With PBE, we obtain for LaNaO₆Zr₂ [I4̄2m] (+3% biaxial strain parallel to (001)) a calculated smallest direct gap of 3.510 eV.

With PBEsol, we obtain for Ge3Si3N8 [R3] a calculated smallest direct gap of 2.744 eV.

Calculations on ordered Ba₀.₅Sr₀.₅HfO₃ [P4/mmm] (-1.6% biaxial strain parallel to (110)) with PBEsol yield a calculated smallest direct gap of 3.798 eV.

With mBJ, we obtain for ordered Mg₀.₅Zn₀.₅SnO₃ [R3] a calculated smallest direct gap of 3.579 eV.

Calculations on ordered In₀.₁₂₅Ga₀.₈₇₅Te₀.₃₇₅Se₀.₆₂₅ [P3m1] with rev-vdW-DF2 yield a calculated smallest direct gap of 0.175 eV.

With LDA, we obtain for willemite-II Si3N4 [I-43d] (+2.25% shear strain between [001] and [110]) a calculated smallest direct gap of 3.934 eV. In the lab, unstrained Si3N4 (cubic spinel, Fd-3m) shows a band gap of 4.8 eV (powder, soft X-ray absorption and emission spectroscopy).

With r2SCAN, we obtain for ordered Sn₀.₂₅Si₀.₇₅O₂ [C2/m] a calculated smallest direct gap of 4.422 eV.

Calculations on Se₄SnZr [P3̄m1] ((0001) biaxial strain, ε∥ = +2%, ε⊥ = 0) with r2SCAN+D3(BJ) yield a calculated smallest direct gap of 1.368 eV.

Calculations on zincblende indium antimonide with TASK yield a calculated smallest direct gap of 0.362 eV. Experimentally, InSb (F-43m) has a band gap of 0.17 eV (sphalerite, 300 K, direct).

Calculations on cubic strontium zirconate with PBE0@PBE yield a calculated smallest direct gap of 6.269 eV.

With rev-vdW-DF2, we obtain for ordered YSc₁.₅Al₀.₅N₃ [Cm] a calculated smallest direct gap of 0.728 eV.

With PBE, we obtain for ordered Ge₀.₅Si₀.₅O₂ [Cmmm] a calculated smallest direct gap of 3.091 eV.

Calculations on InN₄Sc₂Y [I4̄m2] (uniaxial strain ε = -1% along [110]) with PBE yield a calculated smallest direct gap of 0.728 eV.

Calculations on O₈Si₃Zr [P4̄m2] (6 GPa) with optB88-vdW yield a calculated smallest direct gap of 4.415 eV.

Calculations on ordered Cd₀.₈Zn₀.₂Se₀.₂S₀.₈ [Cm] with HSE06@PBE yield a calculated smallest direct gap of 1.941 eV.

Calculations on zinc sulfide [P6₃/mmc] with LDA yield a calculated smallest direct gap of 2.035 eV. In experiments on ZnS (sphalerite, F-43m), the band gap is 3.54 eV (298 K).

Calculations on AuKO₆Se [P312] (8 GPa) with MS2 yield a calculated smallest direct gap of 2.014 eV.

With PBE0, we obtain for GeO₆Si₂ [C2] a calculated smallest direct gap of 7.453 eV.

With PBE, we obtain for C₂HfSi [R3m] a calculated smallest direct gap of 1.296 eV.

With HSE06, we obtain for elpasolite Cs2LiYCl6 [Fm-3m] (-1% uniaxial strain along [110]) a calculated smallest direct gap of 6.350 eV. In experiments on unstrained Cs2LiYCl6 (Fm-3m), the band gap is 7.5 eV (estimate from optical spectroscopy).

Calculations on a sheet of HfSnSeS3 (-1.6% uniaxial strain in its plane, at right angles to a shortest lattice vector) with revPBE yield a calculated smallest direct gap of 0.258 eV.

Calculations on gamma-lithium orthovanadate with B3LYP yield a calculated smallest direct gap of 5.795 eV. In experiments on Li3VO4 (Pmn21), the optical gap is 3.87 eV (single crystal, UV-visible transmission edge).

With PBE, we obtain for Ge₄Si₇Sn₃ [Cm] (+1.2% biaxial strain parallel to (010)) (remark: doubtful: the gap is so narrow that the bands may be crossed or inverted) a calculated smallest direct gap of 0.283 eV.

Calculations on InGaAs2 [P-4m2] (on the lattice of InGaSb2) with B3LYP (remark: doubtful: the run may have ended in a false, metastable or unconverged electronic or spin state) yield a calculated smallest direct gap of 0.435 eV. When Ga0.5In0.5As (alloy, F-43m) is measured, the band gap is 0.72 eV (polycrystal, 300 K, direct, n = 5e16 to 2.5e18 cm-3, photoconductivity).

Calculations on ordered AlP₀.₈As₀.₂ [I4̄] (-1% biaxial strain parallel to (001)) with HSE06@PBE yield a calculated smallest direct gap of 2.552 eV.

With HSE06, we obtain for tungsten hexachloride [Im3̄m] (-0.5% biaxial strain parallel to (001)) a calculated smallest direct gap of 2.778 eV.

Calculations on ordered CsTlBr₁.₅Cl₁.₅ [Fmm2] (uniaxial strain ∥ [010]: +1.6%, transverse dimensions constant) with r2SCAN0 yield a calculated smallest direct gap of 2.934 eV.

Calculations on GaAlAs2 [P3m1] with LDA yield a calculated smallest direct gap of 0.812 eV.

Calculations on AlB₂N₃ [C2/m] with HSE06@PBE yield a calculated smallest direct gap of 4.396 eV.

Calculations on Al₃BN₆Sc₂ [P3m1] with optB88-vdW yield a calculated smallest direct gap of 2.267 eV.

Calculations on ordered Al₀.₅Sc₀.₂₅In₀.₂₅N [P2/m] (uniaxial strain ε = +0.8% along [001]) with GW (G₀W₀@PBEsol) yield a calculated smallest direct gap of 3.283 eV.

Calculations on ordered In₀.₅Al₀.₅P₀.₅As₀.₅ [P3m1] (+1% biaxial strain parallel to (0001)) with PBE0@PBE yield a calculated smallest direct gap of 2.543 eV.